DFT-r2SCAN run on Cs3TaS4 (I-43m) (remark: without LO-TO splitting) finished: highest optical phonon frequency at Γ = 425 cm-1
BLYP run on MgScPdSn (F-43m, cubic) (remark: without LO-TO splitting) finished: highest optical phonon frequency at Γ = 221 cm-1
DFT-r2SCAN run on Ir4N (Pm-3m, cubic) (remark: without LO-TO splitting) finished: highest optical phonon frequency at Γ = 204 cm-1
MACE-MPA-0 (machine-learned potential) run on Ti2RuPdGa2 (P-6m2), at 12 GPa (remark: without LO-TO splitting) finished: highest optical phonon frequency at Γ = 299 cm-1
DFT (LDA) run on L21 Fe2GaV (remark: without LO-TO splitting) finished: highest optical phonon frequency at Γ = 312 cm-1
SevenNet-l3i5 (machine-learned potential) run on CdMgSe2 (P4/mmm, tetragonal) (remark: without LO-TO splitting) finished: highest optical phonon frequency at Γ = 164 cm-1
PET-OMAD-S+D3(BJ) (machine-learned potential) run on ZnN6 (P21/c), -1.5% uniaxial strain along [010] (remark: without LO-TO splitting) finished: highest optical phonon frequency at Γ = 2284 cm-1
MACE-MPA-0 (machine-learned potential) run on NbTaW2Si2 (Fmm2, orthorhombic) (remark: without LO-TO splitting) finished: highest optical phonon frequency at Γ = 283 cm-1
PET-OMat-S (machine-learned potential) run on TaAu3 (Pmmn, orthorhombic) (remark: without LO-TO splitting) finished: highest optical phonon frequency at Γ = 162 cm-1
DFT-PBEsol run on GaAl2N3 (Imm2), at 6 GPa (remark: without LO-TO splitting) finished: highest optical phonon frequency at Γ = 745 cm-1
r²SCAN+D3(BJ) run on YSeI (Pmmn), -2% biaxial strain in the (001) plane (remark: without LO-TO splitting) finished: highest optical phonon frequency at Γ = 226 cm-1
MACE-MPA-0+D3(BJ) (machine-learned potential) run on InGaS3 (Cmc21, orthorhombic), -3% axial strain in the [100] direction (remark: without LO-TO splitting) finished: highest optical phonon frequency at Γ = 374 cm-1
rVV10 run on GeZr2S3Se3 (P3m1, trigonal), +1.5% (10-10) biaxial strain (remark: without LO-TO splitting) finished: highest optical phonon frequency at Γ = 312 cm-1
DFT-PBEsol run on MgAg2GeS4 (P-42m, tetragonal) (remark: without LO-TO splitting) finished: highest optical phonon frequency at Γ = 351 cm-1
DFT-r2SCAN run on HgScAu2Si2 (P-6m2), +4.5% biaxial strain in the (0001) plane, other dimensions held (remark: without LO-TO splitting) finished: highest optical phonon frequency at Γ = 272 cm-1
DFT-r2SCAN run on tetragonal zircon bismuth orthovanadate (I41/amd, tetragonal), +1.6% strain along the [100] axis, no transverse cell relaxation (remark: without LO-TO splitting) finished: highest optical phonon frequency at Γ = 867 cm-1 [observed: unstrained BiVO4 (I41/amd): highest zone-centre phonon = 858 cm⁻¹ (Raman)]